DFT results

Task: estimate the PBE0 result for silver cadmium indium sulfide (AgCd₂InS₄) [I-42m].
Answer: calculated band gap 2.43 eV

Q: What does PET-MAD-S 1.6 (machine-learned potential) give for the Ba-Au-Sn compound BaAuSn [P6₃/mmc] (under biaxial strain of +1.5% in the (11-20) plane, other dimensions fixed)?
A: The energy relative to the unstrained cell is 4.258 meV/atom and the mean in-plane stress, positive in tension is 1.345 GPa.

Task: estimate the mBJ result for Mg2Cd2HgSeTe4 [Cm] (-1% biaxial strain in the (010) plane).
Answer: calculated smallest direct gap 1.657 eV

Q: What does r²SCAN give for Y₂Ta₂GeSi [P4mm]?
A: The resistivity from phonons at 300 K (in the basal plane) is 77.54 μΩ cm, the resistivity from phonons at 300 K (along c) is 104.5 μΩ cm, the electron-phonon coupling constant λ is 0.716 and the electrons' mean free path at 300 K is 2.738 nm.

Q: What does PBEsol+D3 give for MgBeSi₂As₄ [I-4]?
A: The hole mass (harmonic mean over directions) is 0.255 m_e.

Q: What does HSE give for Ni2AuCd [P4/mmm] (+0.5% uniaxial strain along [100])?
A: The lowest optical phonon at the zone centre (negative if imaginary) is 74.87 cm⁻¹.

Q: What does BEEF-vdW give for the Ti-Mo-Ga compound Ti₃MoGa₂ [P2/m]?
A: The volume is 15.8 Å³ per atom.

Q: What does r²SCAN give for CuAl2-type FeGe₂ (uniaxial [001] strain of -2.4%) (remark: without LO-TO splitting)?
A: The highest zone-center phonon frequency is 347 cm⁻¹.

Task: estimate the GGA-PBEsol result for potassium rhodium telluride (KRhTe₂) [P-3m1].
Answer: mean electron effective mass 0.24 electron masses

Task: estimate the GGA-PBEsol result for the Mo-Rh-Cu compound MoRhCu [Imm2].
Answer: lattice constant a 2.708 Å, lattice constant b 3.757 Å, lattice constant c 7.886 Å, density 10.86 g/cm³ and mean distance to the nearest neighbour 2.620 Å

Task: estimate the r²SCAN result for potassium tantalum oxide (KTaO₃) [Pm-3m] ((110) plane strained biaxially by -0.75%) (remark: without LO-TO splitting).
Answer: highest zone-center phonon frequency 561 cm⁻¹
Experimentally, unstrained KTaO3 (Pm-3m) has a highest zone-centre phonon of 546 cm⁻¹ (single crystal, 300 K, hyper-Raman scattering).

Task: estimate the MACE-MPA-0 (machine-learned potential) result for the Cr-W-Mo-Pt compound CrWMo₂Pt₈ [I4/mmm].
Answer: bulk modulus 247 GPa

Q: What does GGA-PBEsol give for delafossite PdCoO₂ [R-3m] (+1.2% [11-20]/[0001] shear strain)?
A: The density of states within about 0.2 eV of the Fermi level is 0.190 states/eV per atom, the mean Fermi velocity is 4.486 10⁵ m/s, the Drude plasma energy (mean over directions) is 3.559 eV, the resistivity times mean free path, ρλ (mean over directions) is 22.60 10⁻¹⁶ Ω m², the energy relative to the unstrained cell is 0.281 meV/atom and the shear stress is 0.744 GPa.
In experiments on unstrained PdCoO2 (R-3m), the plasma energy is 4.13 eV (in the basal plane, Drude-Lorentz fit to infrared conductivity).

Q: What does TASK give for Zn2As3Br [C2/c]?
A: The hole mass (harmonic mean over directions) is 0.622 m_e.

Q: What does PET-OMat-S (machine-learned potential) give for indium gallium sulfide (InGaS₂) [Pmn2₁] (remark: doubtful: it relaxed to a cell whose proportions differ from the given one's by over 8%)?
A: The formation energy is -0.54 eV per atom.

Q: What does r²SCAN give for yttrium scandium nitride (YScN₂) [P3m1]?
A: The hole mass (harmonic mean over directions) is 0.405 m_e.

Q: What does WC give for the Sc-Ru-Ni-Sn compound ScRuNiSn [F-43m]?
A: The formation energy is -0.51 eV per atom.

Task: estimate the rVV10 result for GeSb₂Te₄ [R3m] ((0001) plane strained biaxially by +1%).
Answer: energy relative to the unstrained cell 1.370 meV/atom and mean in-plane stress, positive in tension 0.654 GPa

Task: estimate the GGA-PBEsol result for the Sr-Ni compound SrNi₃ [R-3m].
Answer: lowest optical phonon at the zone centre (negative if imaginary) 67.23 cm⁻¹

Task: estimate the r²SCAN result for the V-Zn compound V₃Zn [Pm-3n].
Answer: formation energy 0.01 eV per atom

Task: estimate the r²SCAN result for La₂Ni₂ON₃ [Fmmm].
Answer: density of states within about 0.4 eV of the Fermi level 0.679 states/eV per atom and highest zone-centre vibration of the computed cell 672.3 cm⁻¹

Task: estimate the HSEsol result for Ti4Bi2Sb5As [Amm2].
Answer: density of states within about 0.4 eV of the Fermi level 0.262 states/eV per atom

Q: What does MACE-MPA-0 (machine-learned potential) give for the Mo-Au-Zn compound MoAu₆Zn [P4/mmm]?
A: The lowest optical phonon at the zone centre (negative if imaginary) is 54.29 cm⁻¹.

Task: estimate the r²SCAN result for calcium tantalum oxide (Ca₂Ta₂O₇) [C2/m].
Answer: volume 16.0 Å³ per atom
Measurements on Ca2Ta2O7 (Fd-3m) find a volume of 12.67 Å³/atom (diffraction).